Computed values

MgZrNi3ZnSb3 (Cm), compare: mixture | LDA | volume in LDA 17.45 Å³ per atom | formation energy in LDA -0.503 eV per atom
trigonal Ga$_2$AlSe$_3$ (P$\bar{3}$1m, trigonal), compare: mixture | LDA | volume in LDA 23.61 Å³ per atom | formation energy in LDA -0.581 eV per atom
orthorhombic HfTi$_2$O$_6$ (Fddd, orthorhombic), compare: mixture | LDA | volume in LDA 11.87 Å³ per atom | formation energy in LDA -3.508 eV per atom
tetragonal YC$_2$, compare: mixture | LDA | volume in LDA 13.13 Å³ per atom | formation energy in LDA -0.224 eV per atom [measured: volume 13.95 Å³/atom (diffraction), formation enthalpy -26 kcal/mol (298.15 K)]
K2BeSiS4 (P2/c), compare: mixture | LDA | volume in LDA 22.16 Å³ per atom | formation energy in LDA -1.149 eV per atom
LuMg2 (Cmcm), compare: structure | LDA | volume in LDA 22.99 Å³ per atom | formation energy in LDA -0.014 eV per atom | largest moment on an atom in LDA 0.00 μB
PdSn (Pnma), compare: mixture | LDA | volume in LDA 18.47 Å³ per atom | formation energy in LDA -0.572 eV per atom [measured: volume 18.74 Å³/atom (diffraction)]
BeSiP2 (I-42d), compare: mixture | LDA | volume in LDA 16.14 Å³ per atom | formation energy in LDA -0.396 eV per atom
hcp Al (P63/mmc), compare: elements | LDA | volume in LDA 15.94 Å³ per atom | formation energy in LDA 0.032 eV per atom [measured: Al (Fm-3m): volume 16.41 Å³/atom (diffraction)]
K2PbHgS4 (I-42m), compare: mixture | LDA | volume in LDA 23.90 Å³ per atom | formation energy in LDA -0.637 eV per atom
tetragonal Ir$_2$PtGe$_7$ (I4/mmm, tetragonal), compare: mixture | LDA | volume in LDA 16.48 Å³ per atom | formation energy in LDA -0.262 eV per atom
cubic FeCoSb (F$\bar{4}$3m, cubic), compare: mixture | LDA | volume in LDA 15.05 Å³ per atom | formation energy in LDA 0.053 eV per atom | largest moment on an atom in LDA 2.65 μB